First-principles data

| Compound | Symmetry | System | expt. | Theory | Remark | Result |
|---|---|---|---|---|---|---|
| Al4P2AsSb | R3m, No. 160 | +3% biaxial strain in the (0001) plane | - | TASK | - | calculated band gap 1.38 eV |
| half-Heusler HfIrSb | F-43m | - | - | DFT (LDA) | - | volume 20.1 Å³ per atom |
| CdBe3S3Se | Pmm2, No. 25 | +1.5% uniaxial strain along [100] | - | HSE06+BSE | - | refractive index at 589 nm with excitons 2.517 |
| Hf2In2N | R-3m, No. 166 | - | - | r2SCAN+D3(BJ)-ATM | - | volume 18.5 Å³ per atom |
| Mg3Cd3Zn2O8 | P4mm, No. 99 | - | - | DFT-PBEsol | - | shear modulus (Hill average) 64.10 GPa; Young's modulus (Hill average) 168.7 GPa; elastic constant C11 252.2 GPa; elastic constant C12 97.46 GPa; elastic constant C13 112.8 GPa; elastic constant C33 221.9 GPa |
| Na2CaSiSe4 | I-42m, No. 121 | - | - | MACE-MPA-0 (machine-learned potential) | without LO-TO splitting | highest zone-center phonon 380 cm⁻¹ |
| CaBe2As2 | P-3m1, No. 164 | - | - | DFT-r2SCAN | - | calculated smallest direct gap 1.736 eV |
| Cs2PbSeSO8 | R3m, No. 160 | - | - | DFT-r2SCAN | doubtful: two programs disagree under PBEsol | lattice constant c 23.24 Å |
| Pd3CuIn2 | P4/mmm, No. 123 | - | - | DFT-r2SCAN | - | lattice constant a 3.272 Å; lattice constant c 8.967 Å; density 10.59 g/cm³; mean distance to the nearest neighbour 2.733 Å |
| LuSbI6 | C2 | +2% biaxial strain in the (001) plane | - | rVV10 | - | volume 42.7 Å³ per atom |
| Ag2CdSiSSe3 | Cm, No. 8 | +2% biaxial strain in the (001) plane, other dimensions held | - | DFT-HSE06 | without LO-TO splitting | highest zone-center phonon 462 cm⁻¹ |
| KBrCl2 | R-3m, No. 166 | - | - | DFT-r2SCAN | - | bulk modulus 15 GPa |
| AlBAs2 | P-4m2, No. 115 | - | - | DFT-HSE06 | - | volume 17.9 Å³ per atom |
| Nb6Cr | C2/m | -1% uniaxial strain along [100] | - | SevenNet-l3i5 (machine-learned potential) | - | lowest optical phonon at the zone centre (negative if imaginary) 83.00 cm⁻¹ |
| orthorhombic PdSi | - | -3% biaxial strain in the (001) plane | unstrained PdSi (Pnma): volume = 14.65 Å³/atom (diffraction) | TM | - | volume 14.1 Å³ per atom |
| Cs5AgCl4 | I4/mmm, No. 139 | -0.8% uniaxial strain along [001] | - | DFT-r2SCAN | - | energy relative to the unstrained cell 0.260 meV/atom; uniaxial stress, positive in tension -0.236 GPa |
| Zr6CN5 | P-31m, No. 162 | on the lattice of Nb6CN5 | - | DFT-r2SCAN | - | mean distance to the nearest neighbour 2.207 Å; mean distance from the Zr site to its 6 nearest neighbours 2.213 Å |
| Pd2Mg3 | P-3m1, No. 164 | - | - | SG4 | without LO-TO splitting | highest zone-center phonon 292 cm⁻¹ |
| SrLaAgGe | F-43m, No. 216 | - | - | WC | - | formation energy -0.50 eV per atom |
| MgZn4S5 | R3m, No. 160 | on the lattice of MgCd4S5 | - | B1WC | - | calculated band gap 2.38 eV |
| VTaC | P21/m, No. 11 | - | - | DFT-r2SCAN | - | formation energy -0.60 eV per atom |
| Ta3W2Ru | P4/mmm | - | - | TPSS | - | formation energy -0.22 eV per atom |
| RbNaCaH4 | I4mm, No. 107 | - | - | BLYP | - | hole mass (harmonic mean over directions) 2.128 m_e |
| SiSbH | P3m1, No. 156 | - | - | rev-vdW-DF2 | without LO-TO splitting | highest zone-center phonon 2073 cm⁻¹ |
| Ba2BiTaO6 | C2/m, No. 12 | - | - | DFT-r2SCAN | - | formation energy -2.77 eV per atom |
| TiNbVW | F-43m, No. 216 | - | - | DFT-HSE06 | without LO-TO splitting | highest zone-center phonon 228 cm⁻¹ |
| PtAu4 | I4/m, No. 87 | +0.75% biaxial strain in the (100) plane | - | PET-OMAD-S (machine-learned potential) | - | lowest optical phonon at the zone centre (negative if imaginary) 82.41 cm⁻¹ |
| La2Ga2O2Se3S | Pmc21, No. 26 | - | - | DFT-r2SCAN | - | lowest optical phonon at the zone centre (negative if imaginary) 56.25 cm⁻¹ |
| Li2GaF5 | P4/mmm, No. 123 | - | - | DFT-HSE06 | - | lowest optical phonon at the zone centre (negative if imaginary) -287.6 cm⁻¹ |
| Sc4Nb4SnGe3 | I4mm, No. 107 | - | - | DFT-PBEsol | - | volume 19.1 Å³ per atom |
| ScAl2N3 | I-4m2, No. 119 | +1% uniaxial strain along [001] | - | WC | - | volume 11.8 Å³ per atom |
| VRuNi2 | P4/mmm, No. 123 | - | - | RPA@r2SCAN | - | formation energy -0.18 eV per atom |